Compound & Symmetry & Case & Theory & Computed smallest valence-to-conduction band gap at the same k-point [eV] & observed \\
\hline
trigonal MgSiNSb & P3m1 & +2% uniaxial strain along [0001] & HSE06 & 0.668 & - \\
NbCoPb & F-43m & +4.5% biaxial strain in the (110) plane, other dimensions held & WC & 0.904 & - \\
B1 SrS & - & at 1.5 GPa & HSE06@PBE & 4.011 & SrS (NaCl type, Fm-3m) at ambient pressure: smallest direct gap 4.83 eV (single crystal, 2 K, direct gap at X point) \\
monoclinic GeTi₂O₆ & C2 & - & PBEsol0 & 6.116 & - \\
K2PtSeS & Pmmm & -2.4% biaxial strain in the (001) plane, other dimensions held & PBE0@PBE & 3.392 & - \\
trigonal KLiSO & P3m1 & - & GW (G₀W₀@PBE) & 2.739 & - \\
triclinic TaVNb₂O₁₀ & P1 & -4.5% biaxial strain in the (010) plane & HSEsol & 2.942 & - \\
monoclinic SnSi₂O₆ & C2 & - & PBEsol & 3.496 & - \\
cubic KNbO₃ & - & +2.25% biaxial strain in the (001) plane & GW (G₀W₀@PBEsol) & 3.129 & - \\
rhombohedral Ca₃AsPO₈ & R3m & +1% uniaxial strain along [11-20] & HSE06@PBE & 6.394 & - \\
hexagonal SiC & P6₃/mmc & - & HSE06@PBE & 1.590 & SiC (3C, F-43m): smallest direct gap 6.0 eV (298 K) \\
Au2PbS3 & Cc & - & PBE & 0.351 & - \\
tetragonal Al₂AsPO₈ & I4̄ & +2.4% biaxial strain in the (001) plane, other dimensions held & PBEsol & 4.559 & - \\
trigonal BiCl₃ & P3̄ & - & HSE06@PBE & 4.142 & - \\
rock-salt MgSe & Fm3̄m & - & GW (G₀W₀@PBE) & 3.693 & MgSe (zinc blende, F-43m): band gap 4.05 eV (300 K) \\
ZrO2 & Pca21 & +2% biaxial strain in the (100) plane & HSE06@PBE & 5.886 & unstrained ZrO2 (monoclinic, P21/c): smallest direct gap 5.3 eV (electron energy loss spectroscopy) \\
hexagonal SnC & P6₃mc & +2% biaxial strain in the (0001) plane & HSE06@PBE & 1.330 & - \\
H4NF & P63mc & +2.25% shear strain between [1-100] and [0001] & HSE06@PBE & 8.233 & - \\
MgCdZn2S4 & P3m1 & +1% biaxial strain in the (0001) plane & LDA & 1.646 & - \\
As2Te3 & - & sheet & GLLB-SC & 1.817 & - \\
tetragonal ordered Hf₀.₄Zr₀.₆O₂ & I4/mmm & - & PW91 & 3.509 & - \\
InGa2P3 & Imm2 & - & HSE06@PBE & 2.105 & - \\
rhombohedral LiInPI & R3m & - & LDA & 0.889 & - \\
trigonal WMoS₃Se & P3m1 & - & PBE0@PBE & 2.957 & - \\